| Compound | Symmetry | System | Functional | Result | experiment |
|---|---|---|---|---|---|
| Ti2Mn3Al | P63/mmc | (20-23) surface, no spin | PBEsol | surface energy γ 2.98 J/m2 | - |
| Cr2In2C | P-3m1 | - | r2SCAN | largest atom-resolved magnetic moment 2.09 μ_B; magnetization 0.00 T; spin polarization ratio at the Fermi energy (absolute value) 0.00 %; energy of the lowest non-ferromagnetic order relative to the ferromagnetic state -59.7 meV per magnetic atom | - |
| B$_{4}$Bi$_{7}$CoO$_{18}$ | P1, #1 | - | r²SCAN+rVV10 | crystal density 6.89 g/cm^3; energy above the lowest-energy combination of other phases 139 meV per atom; cohesion energy 4.99 eV/atom | - |
| CsF$_{22}$Fe$_{3}$Ti$_{3}$ | P1, #1 | - | r²SCAN+U | crystal density 2.86 g/cm^3; energy above the lowest-energy combination of other phases 64 meV per atom | - |
| BaSc$_{2}$Sn$_{3}$ | Pmma, #51 | - | r2SCAN | heat of formation -0.46 eV/atom | - |
| GeN$_{2}$Zn$_{2}$ | Pc, #7 | - | r2SCAN | mean atomic volume 12.3 Å³ per atom | - |
| BaPdIn4 | Cmcm | - | r2SCAN | net spin moment 0.00 μB per atom | - |
| NaNbO$_{6}$SrV | P2$_{1}$, #4 | (100) face | r2SCAN | surface energy γ 0.98 J/m2 | - |
| BaFeTe$_{3}$ | P$\bar{1}$, #2 | - | r2SCAN | heat of formation -0.81 eV/atom | - |
| CrCsFeLiO$_{9}$V$_{2}$ | P2$_{1}$/m, #11 | - | r2SCAN | heat of formation -2.37 eV/atom | - |
| SrLaCrRuO6 | P2/c, No. 13 | - | r2SCAN | mean atomic volume 11.9 Å³ per atom | - |
| CdCo$_{2}$NbP$_{3}$ | Amm2, #38 | - | r²SCAN+rVV10 | mean atomic volume 14.3 Å³ per atom | - |
| wolframite-type InVO4 | P2/c | (010) surface | r2SCAN | ionization potential (IP) 7.63 eV | - |
| Ba$_{3}$I$_{3}$Sb | Pm$\bar{3}$m, #221 | - | HSEsol | calculated direct gap E$_{g}$^dir 1.28 eV; calculated E$_{g}$ (with SOC) 1.11 eV; crystal density 4.55 g/cm^3; energy above the lowest-energy combination of other phases 13 meV per atom | - |
| Cs2RbK6P3 | Pmmn | (010) surface | r2SCAN | surface energy γ 0.31 J/m2 | - |
| HfLi$_{2}$O$_{6}$Te | R3, #146 | - | HSE06 | calculated direct gap E$_{g}$^dir 5.55 eV; calculated E$_{g}$ (with SOC) 5.15 eV | band gap = 3.98 eV (powder) |